Simulation summary

Au3PdCu4Sn4 (space group Amm2) (-2.25% [100] uniaxial strain) was studied in PBEsol, where its V/N equals 17.2 Å3/atom. rutile SnO2 was studied in r²SCAN, where its V/N equals 12.1 Å3/atom. As measured, SnO2 (P42/mnm) has a volume of 11.91 Å³/atom (diffraction). Within LDA, PbCdPF (space group P4/nmm) is found to have a V/N of 18.8 Å3/atom. GaIn3O6 (space group Cm) was studied in MACE-MPA-0 (machine-learned potential), where its V/N equals 13.0 Å3/atom. Within PBEsol, SrTiPt2Ga2 (space group Imm2) (at 1 GPa) is found to have a V/N of 19.0 Å3/atom. Within PBE, Pd2GeSi (space group P21/m) is found to have a V/N of 15.8 Å3/atom. AsGe2BiSe5 (space group P3m1) was studied in rVV10, where its V/N equals 26.1 Å3/atom. Within RPBE, zinc-blende AlAs (space group F-43m) is found to have a V/N of 24.4 Å3/atom. In experiments on AlAs (F-43m), the volume is 22.67 Å³/atom (diffraction). Within PET-MAD-S 1.6+D3(BJ) (machine-learned potential), trigonal Te (space group P3121) (+2% biaxial strain in the (0001) plane) is found to have a V/N of 35.7 Å3/atom. Experimentally, unstrained Te (P3121) has a volume of 33.94 Å³/atom (diffraction). Within MACE-MPA-0 (machine-learned potential), YAlO3 (space group R-3c) (initial space group R3c) is found to have a V/N of 10.4 Å3/atom. Experimentally, YAlO3 (P63/mmc) has a volume of 12.34 Å³/atom (diffraction). Hf2Zr3O10 (space group R-3m) (under an applied pressure of 6 GPa) was studied in LDA, where its V/N equals 10.3 Å3/atom. rock-salt HfN (space group Fm-3m) was studied in r²SCAN, where its V/N equals 11.6 Å3/atom. Measurements on it find a volume of 11.53 Å³/atom (diffraction).